Simulation summary

At the r²SCAN+U level, cobalt metaphosphate (space group C2/c) shows a cell volume per atom of 11.4 Å³ per atom.
At the r2SCAN level, titanium(IV) sulfate (space group R3) shows a cell volume per atom of 13.6 Å³ per atom.
In experiments on C5H11GdO8 (P21/m), the volume is 9.88 Å³/atom (100 K, diffraction). According to r²SCAN+rVV10, C5H11GdO8 (space group P21/m) has a cell volume per atom of 9.3 Å³ per atom.
According to r2SCAN, Ag3Zn4Ga2 (space group P3m1) has a cell volume per atom of 16.1 Å³ per atom.
At the r2SCAN level, Ba2Al3Si (space group Pmm2) shows a cell volume per atom of 29.8 Å³ per atom.
At the r²SCAN+rVV10 level, RbLiZrBr6 (space group P-31c) shows a cell volume per atom of 34.2 Å³ per atom.
According to r2SCAN, TlSrIO6 (space group P-31c) has a cell volume per atom of 15.3 Å³ per atom.
At the r2SCAN level, niobium iron antimonide half-Heusler shows a cell volume per atom of 17.3 Å³ per atom.
According to r²SCAN+rVV10, CaUBr6 (space group C2/c) has a cell volume per atom of 35.4 Å³ per atom.
According to r2SCAN, HfZn (space group Cmcm) has a cell volume per atom of 18.1 Å³ per atom.
According to r2SCAN, Mg2InIrO6 (space group R3) has a cell volume per atom of 11.0 Å³ per atom.
At the r2SCAN level, Ca2Rh3Ge (space group R-3m) shows a cell volume per atom of 17.6 Å³ per atom.
Measurements on C34H20 (C2) find a volume of 11.76 Å³/atom (298 K, diffraction). According to r²SCAN+rVV10, C34H20 (space group C2) has a cell volume per atom of 10.8 Å³ per atom.
According to r²SCAN+U+rVV10, InSnVBr6 (space group P312) has a cell volume per atom of 32.3 Å³ per atom.
At the r2SCAN level, Co2RhAl3 (space group P4/mmm) shows a cell volume per atom of 12.0 Å³ per atom.
According to r²SCAN+U, RbCeCu2F8 (space group I422) has a cell volume per atom of 15.2 Å³ per atom.
According to r2SCAN, YSc2ZrS4 (space group P2/m) has a cell volume per atom of 18.5 Å³ per atom.
According to r2SCAN, ScZr2AlN (space group P4/mmm) has a cell volume per atom of 17.4 Å³ per atom.
At the r²SCAN+rVV10 level, TbTmS2Cl2 (space group Pmm2) shows a cell volume per atom of 26.1 Å³ per atom.
At the r²SCAN+U level, CaCo3O(PO4)3 (space group P21/m) shows a cell volume per atom of 11.7 Å³ per atom.
At the r2SCAN level, LaCoSn (space group C2/m) shows a cell volume per atom of 23.4 Å³ per atom.
According to r2SCAN, YbIrF6 (space group Fm-3m) has a cell volume per atom of 17.7 Å³ per atom.
According to r2SCAN, Ni5Ir2Zn (space group Fmm2) has a cell volume per atom of 11.9 Å³ per atom.
At the r2SCAN level, Ba4Cu3Al (space group Pmm2) shows a cell volume per atom of 33.0 Å³ per atom.